Calculated properties

monoclinic ZnSr2TeO6 (C2/m) | r²SCAN+D4 | volume per atom 12.5 A^3/atom
orthorhombic Sn2SeTe (Pmm2) | PBEsol | volume per atom 29.0 A^3/atom
Ca2La4Sn2CN (I4/mmm) | PET-MAD-S 1.6 (machine-learned potential) | volume per atom 26.2 A^3/atom
cubic Rb3PTe4 (I-43m) | TPSSh | calculated minimum vertical band gap 1.442 eV
cubic MoWV2 (Fm-3m) | PBEsol | volume per atom 14.1 A^3/atom
cubic CuMoZrHf (F-43m) | LDA | volume per atom 16.7 A^3/atom
cubic titanium trialuminide, +4.5% shear deformation between [110] and [001] | optB86b-vdW | lowest Γ-point phonon frequency excluding acoustic modes (imaginary reported as negative) 247.3 1/cm
triclinic AgTa2F12 (P-1) | rVV10 | volume per atom 14.7 A^3/atom [expt.: volume 14.84 Å³/atom (diffraction)]
rhombohedral RaLi4Sb2 (R-3m) | PET-MAD-S 1.6 (machine-learned potential) | modulus of rigidity (Hill average) 19.62 GPa | VRH Young's modulus 47.61 GPa | single-crystal elastic constant C11 62.35 GPa | single-crystal elastic constant C12 10.32 GPa | single-crystal elastic constant C13 10.46 GPa | single-crystal elastic constant C33 61.69 GPa
rhombohedral BiRbSTe (R3m) | LDA | electron effective mass 0.15 m₀
orthorhombic MoV (Imma) | rev-vdW-DF2 | calculated E_gap 0.00 eV
BaMg2Ge2 (I4/mmm), on the lattice of BaMg2Au2 | HSE03+SOC | electronic density of states near the Fermi level (within about 0.2 eV) 0.495 states/eV per atom
Al4NAs2Bi (I-4) | r²SCAN+SOC | electronic density of states near the Fermi level (within about 0.2 eV) 0.056 states/eV per atom
monoclinic AlAu2 (C2/m) | r2SCAN | lowest Γ-point phonon frequency excluding acoustic modes (imaginary reported as negative) 47.82 1/cm
Hf3NiIr2Cu3Al3 (Imm2) | MACE-MPA-0 (machine-learned potential) | modulus of rigidity (Hill average) 35.41 GPa | VRH Young's modulus 99.28 GPa | max. Γ phonon freq. (computed cell) 284.9 1/cm | formation energy referenced to the F-43m phases of HfIrCuAl and HfNiCuAl -7.523 meV/atom | Poisson's ratio (Voigt–Reuss–Hill average) 0.402 | polycrystalline longitudinal elastic wave velocity vl 4.347 km s⁻¹
trigonal Nb3HfC2P2 (P3m1) | HSE06 | electronic density of states near the Fermi level (within about 0.2 eV) 0.212 states/eV per atom
W3S2Se4 (P3m1), on the lattice of Pt3S2Se4 | LDA | electronic density of states near the Fermi level (within about 0.2 eV) 0.550 states/eV per atom
tetragonal AgRu4Nb3 (I4/mmm) | HISS | calculated E_gap 0.00 eV
tetragonal CdAu4Ni (P4/mmm) | LDA | electronic density of states near the Fermi level (within about 0.2 eV) 0.453 states/eV per atom
CaSnN2O8 (C2/m) | HSE06 | E_form -0.77 eV/atom
monoclinic HgMg3S2SeTe (Cm) | PBEsol+D3(BJ) | volume per atom 26.0 A^3/atom
tetragonal Li2GeMoN4 (I-4), +1% isotropic strain within the (001) plane | r2SCAN | volume per atom 12.0 A^3/atom
orthorhombic Ag3W (Pmmm) | PBEsol | E_form 0.55 eV/atom
B3PAsSb (P3m1) | PBEsol | transverse acoustic velocity vT in polycrystalline form 4.786 km s⁻¹ | Debye characteristic temperature from elastic data 645.5 K
orthorhombic Cu2Ca2SbAs (Imma) | SevenNet-l3i5 (machine-learned potential) | transverse acoustic velocity vT in polycrystalline form 1.942 km s⁻¹ | Debye characteristic temperature from elastic data 232.2 K
cubic CuBa2SeO6 (Fm-3m) | r2SCAN | electronic density of states near the Fermi level (within about 0.2 eV) 0.217 states/eV per atom | electron spin polarization in an energy window around EF -99.17 % | highest spin magnetic moment among all atomic sites 0.607 μ_B
hexagonal CuPtBa (P-6m2) | MGGAC | electronic density of states near the Fermi level (within about 0.2 eV) 0.364 states/eV per atom | average vF 6.474 10⁵ m/s
A15 IrMo3, at 7.5 GPa | HSEsol | calculated E_gap 0.00 eV [expt.: IrMo3 (Pm-3n) at ambient pressure: band gap 0 eV (a metal, no gap)]
B5P3AsSb (R3m) | PET-OMat-S (machine-learned potential) | volume per atom 13.5 A^3/atom
InGaBAlP4 (Pm), -3.6% uniaxial strain along [001] | r2SCAN | energy relative to the unstrained structure 12.42 meV/atom | stress along the uniaxial loading direction (positive for tension) -5.601 GPa
tetragonal ZnAg3V2 (P4/mmm) | PBEsol (remark: not the ground state; doubtful) | (ρλ)_c 12.59 10⁻¹⁶ Ω m²
monoclinic HgK2SiS2Se2 (C2) | PBEsol | lowest Γ-point phonon frequency excluding acoustic modes (imaginary reported as negative) 53.47 1/cm | average high-frequency dielectric constant 5.964 | mean long-wavelength refractive index 2.442